First-principles data

We ran DFT (PBEsol) on CsNa2As (Fm-3m, No. 225) (remark: without LO-TO splitting) and found that its highest-frequency Γ mode without LO–TO splitting is 136 cm^-1. When Ir2Pb5 (C2/c, No. 15) (same cell size and shape as Ir2In5) is calculated with HSE06 hybrid DFT, the calculated energy band gap is 0.0 eV. We ran DD-r2SCANH on calcium tetraborate (Cmcm, No. 63) (+1.2% biaxial strain parallel to (001)) and found that its calculated energy band gap is 10.3 eV. We ran PET-OMat-S+D3(BJ) (machine-learned potential) on CaMnF6 (C2/m) and found that its lowest optical-branch frequency at the BZ center (negative for an imaginary mode) is 35.06 cm^-1. When Ag5Si (Amm2, No. 38) (uniaxially strained by +2% along [100]) is calculated with PET-MAD-S 1.6 (machine-learned potential), the energy relative to the unstrained structure is 2.253 meV atom⁻¹ and the uniaxial stress (tension positive) is 1.998 GPa. We ran HSE06 hybrid DFT on Cr2B (I4/mcm) (-2% biaxial strain in the (001) plane) and found that its calculated energy band gap is 0.0 eV. In experiments on unstrained Cr2B (tetragonal, I4/mcm), the band gap is 0 eV (metallic, no gap). We ran GLLB-SC on ordered Mg0.5Cd0.5Se (I-42d, No. 122) and found that its calculated minimum vertical band gap is 3.069 eV. We ran TASK on NiMn2S4 (C2/m, No. 12) (remark: not the ground state; doubtful) and found that its density of states within about 0.2 eV of the Fermi energy is 0.464 states/eV per atom, its spin polarisation near the Fermi level is 4.35 % and its largest on-site spin moment is 3.386 Bohr magnetons. When molybdenum trioxide (P63, No. 173) is calculated with r2SCAN meta-GGA, the V/N is 12 A^3/atom. Experiment gives MoO3 (Pnma) a volume of 12.68 Å³/atom (293 K, diffraction). We ran MACE-MPA-0 (machine-learned potential) on ordered Zr0.75Ti0.25Sb (P-6m2, No. 187) (ordered P-6m2 structure with 50% unlike-atom pairs) and found that its formation enthalpy is -0.6 eV/atom. When TaVMn (Imma, No. 74) is calculated with PBEsol+DMFT, the maximum long-time d-shell magnetic moment in the paramagnetic phase is 0.505 Bohr magnetons, the maximum instantaneous local moment of a d shell is 2.033 Bohr magnetons and the quasiparticle mass enhancement 1/Z is 1.396. We ran r2SCAN meta-GGA on ZrNb3O6 (R-3, No. 148) and found that its V/N is 14 A^3/atom.